Simulation summary

compound, space group, measured, functional, volume [Å³ per atom]
CdBO2F, Cmc21, -, r²SCAN, 13.3
Ti2In5, P4/mbm, -, r2SCAN+rVV10, 21.3
CaPt3Si2, C2/m, -, r²SCAN, 17.4
La4Y2B2N7, C2/m, -, r2SCAN+rVV10, 14.8
Sr2Mg(BO3)2, R-3m, "Sr2Mg(BO3)2 (C2/m): volume = 11.35 Å³/atom (113 K, diffraction)", r²SCAN, 11.3
Cs4AgSnBi2, Pma2, -, r2SCAN+rVV10, 44.2
PdBi2, I4/mcm, PdBi2 (I4/mmm): volume = 24.46 Å³/atom (diffraction), r2SCAN+rVV10, 24.1
pyrite-type NiP2, -, NiP2 (C2/c): volume = 14.59 Å³/atom (diffraction), r²SCAN, 13.4
Rb3PdH3, P4/mmm, -, r2SCAN+rVV10, 23.9
Zn2PtTe2I4, P-3m1, -, vdW-DF3-opt2, 30.1
Lu2Y3Si3, P63/mcm, -, r²SCAN, 23.7
Ca5As3, P63/mcm, -, r2SCAN+rVV10, 25.9
CaNi2Si2, I4/mmm, -, r²SCAN, 15.1
Pb2IBr2Cl, Pmc21, -, optB88-vdW, 31.6
NbMo2Si6, Fmmm, -, r2SCAN+rVV10, 13.7
Zr3CTe, Cmcm, -, GGA-PBEsol, 18.3
KNb3O7, I-4m2, -, r²SCAN, 12.3
LiTiIrPt, F-43m, -, r²SCAN, 13.7
CsSb, I41/a, CsSb (P212121): volume = 46.16 Å³/atom (diffraction), r2SCAN+rVV10, 45.1
KAg3S2, P-3m1, -, HSE, 29.8
rocksalt CsCl, -, volume = 43.24 Å³/atom (diffraction), r²SCAN, 43.0
SnSbTe, P3m1, -, r²SCAN, 32.8
Cs5AgCl4, P4/mmm, -, r²SCAN, 36.9
Cu2InGaS4, I-42m, -, r²SCAN, 19.8
Ra2AcTaO6, R-3, -, r²SCAN, 17.4
AgScS2, P-3m1, -, r2SCAN+rVV10, 19.1
LaCuSi, P63/mmc, volume = 21.41 Å³/atom (diffraction), r²SCAN, 21.5
Na2AgCd5, I4/mmm, -, r²SCAN, 21.9
NaB2AsO6, P-31c, -, r²SCAN, 9.8
Co3MnO4, Cmmm, -, r2SCAN+U, 10.0
Tc3As7, Cmcm, -, r²SCAN, 17.0
CsIr2In9, P6/mmm, -, r²SCAN, 25.4